First-principles data

* Ti₂HfSr₄O₁₀ (No. 64): hybrid DFT (HSE06) net moment 0.0 μB/atom
* V₂O₅ (No. 43): DFT (r2SCAN) volume 18 Å³/atom; vs measured: V2O5 (Pmmn): volume 12.80 Å³/atom (292 K, diffraction)
* Ta₂N (No. 164): DFT (r2SCAN) shear modulus 119 GPa, Young's modulus 315 GPa; vs measured: Ta2N (P63/mmc): Young's modulus 350 GPa (as-sputtered, less dense than annealed film, on sapphire, nanoindentation)
* Sc₄Y₇AsN₁₂ (No. 156): r2SCANh energy of formation -1.8 eV/atom
* ScLaSrSiO₆ (No. 146): hybrid DFT (HSE06) calculated band gap 5.8 eV
* La₂Ba₃Si₃O₁₂ (No. 230): DFT (r2SCAN) volume 15 Å³/atom
* beta-SnF2 (P212121): DD-RSH-CAM with spin-orbit coupling calculated excess of the least direct gap over the band gap by DD-RSH-CAM 0.78 eV
* NbTiLaO₆ (No. 33): r2SCANh net moment 0.0 μB/atom
* BiNaSiO₅(001) surface (No. 15): DFT (r2SCAN) surface energy 1.0 J/m2
* Ag₂O₃ (No. 43): r2SCAN+rVV10 calculated least direct gap 0.88 eV
* KAlTe2 (I4/mcm): hybrid DFT (HSE06) volume 33 Å³/atom
* Ga2AlGe3As3O18 (P312): r2SCAN+rVV10 density-of-states mass of the electrons 0.28 mₑ, density-of-states mass of the holes 7.34 mₑ, electrons' least distance to the next band, among the states near their edge 1.36 eV, electron mass in the lightest direction 0.28 mₑ, electron mass in the heaviest direction 0.32 mₑ, distance from the electrons' edge to the other spin's 0.00 eV
* Pd₅Sb (No. 12): DFT (r2SCAN) bulk modulus 153 GPa
* HfMgS₃ (No. 12): DFT (r2SCAN) energy of formation -1.7 eV/atom
* Ti₄HfN₆ (No. 63), H interstitial: DFT (r2SCAN) binding energy of one added H atom -0.48 eV, volume that one added H atom takes up 2.3 Å³, change of the cell's net moment with one H atom added 0.00 μB
* Ti5Si2As2 (Cmce): DFT (r2SCAN) elongation of the equilibrium shape 1.02, flatness of the equilibrium shape 1.45, share of the equilibrium shape on its main form of face 38 %, mean surface energy of the equilibrium shape 1.55 J/m², formation energy of a 5 nm particle -0.770 eV per atom, sphericity of the equilibrium shape 0.90